Calculated properties

EAM (force field) run on tetragonal Mo3WTa in I4mm, #107 finished: volume = 16 Å³/atom
DFT (r2SCAN) run on trigonal Ga5InAs6 in P3m1, #156 finished: volume = 24 Å³/atom
DFT-LDA run on tetragonal ZnAgSbO4 in I-4, #82 finished: volume = 15 Å³/atom
DFT (PBEsol) run on ScPtZn2 in Fm-3m finished: volume = 15 Å³/atom
rVV10 run on orthorhombic InAsS3 in Cmc21, #36 finished: volume = 23 Å³/atom
r2SCAN+D3(BJ)-ATM run on tetragonal potassium niobium oxide in P4mm, #99 finished: volume = 13 Å³/atom [experiment: volume = 12.98 Å³/atom (diffraction)]
BEEF-vdW run on trigonal MoSeTe in P-3m1, #164 finished: volume = 24 Å³/atom
DFT (PBEsol) run on monoclinic ZrHf5Mg3 in Cm, #8 finished: volume = 22 Å³/atom
GAM run on Cs2Co4Se3S in Amm2 (remark: doubtful) finished: volume = 24 Å³/atom
PET-MAD-S 1.6 (machine-learned potential) run on monoclinic PbSrBa2S4 in P2/m, #10 finished: volume = 30 Å³/atom
hybrid DFT (HSE06) run on monoclinic Zn5MgS2Se2Te2 in C2, #5 finished: volume = 24 Å³/atom
MACE-MPA-0 (machine-learned potential) run on Cs3La3Te2S4 in P1 finished: volume = 37 Å³/atom
AM05 run on rhombohedral AuLaO3 in R-3c, #167 finished: volume = 14 Å³/atom [experiment: AuLaO3 (Pbcm): volume = 15.02 Å³/atom (diffraction)]
DFT (PBEsol) run on tetragonal Cu2KAs2 in I4/mmm, #139 finished: volume = 18 Å³/atom
PET-OMat-S (machine-learned potential) run on rhombohedral NbLi3S3Te in R3m, #160, +2% (0001) biaxial strain finished: volume = 30 Å³/atom
PET-OMat-S (machine-learned potential) run on rhombohedral Ni2CaSi in R-3m, #166 finished: volume = 17 Å³/atom [experiment: Ni2CaSi (P63/mmc): volume = 17.16 Å³/atom (diffraction)]
PET-OMat-S+D3(BJ) (machine-learned potential) run on monoclinic Tl2RbKO2 in Cm, #8, -1.6% (010) biaxial strain finished: volume = 24 Å³/atom
DFT-LDA run on orthorhombic CuPt2Ir in Pmmm, #47 finished: volume = 14 Å³/atom
DFT (r2SCAN) run on cubic BiIrS in P213, #198 finished: volume = 20 Å³/atom
EAM (force field) run on rhombohedral Ag3Au2 in R-3m, #166 finished: volume = 17 Å³/atom
r2SCAN+D3(BJ) run on tetragonal Sn2Zn4CdMg5 in I4/mmm, #139 finished: volume = 19 Å³/atom
DFT (PBEsol) run on monoclinic AlZnCu4 in C2/m, #12 finished: volume = 12 Å³/atom
hybrid DFT (HSE06) run on monoclinic HgCdZn2S3Se in Pm, #6 finished: volume = 23 Å³/atom
PET-OMat-S (machine-learned potential) run on orthorhombic ZnMg2O3 in Immm, #71, 4 GPa finished: volume = 10 Å³/atom
PET-OMat-S (machine-learned potential) run on trigonal Mo4NbW in P-3m1, #164 finished: volume = 16 Å³/atom
hybrid DFT (HSE06) run on hexagonal pentacopper silicide in P-62m, #189 finished: volume = 12 Å³/atom
SevenNet-0 (machine-learned potential) run on MoCo4Al3 in P4/mmm finished: volume = 12 Å³/atom
SevenNet-0 (machine-learned potential) run on rhombohedral SnLu2MgO6 in R-3, #148 finished: volume = 13 Å³/atom
r2SCAN+D3(BJ) run on triclinic YBrCl2 in P1, #1 finished: volume = 32 Å³/atom
SCAN+rVV10 run on MoPtCu in P-6m2 finished: volume = 14 Å³/atom
DFT (PBEsol) run on InGaSb2 in C222 finished: volume = 25 Å³/atom
DFT (PBEsol) run on stannite copper zinc tin sulfide finished: volume = 19 Å³/atom [experiment: Cu2ZnSnS4 (I-4): volume = 20.02 Å³/atom (293 K, diffraction)]